First-principles data

We ran SevenNet-l3i5 (machine-learned potential) on Ta2W3Ni (C2) (under 8 GPa pressure) and found that its volume is 15.6 Å³/atom.
In the lab, BaSe (Fm-3m) shows a volume of 35.94 Å³/atom (diffraction). When BaSe (P63/mmc) is calculated with TM, the volume is 35.5 Å³/atom.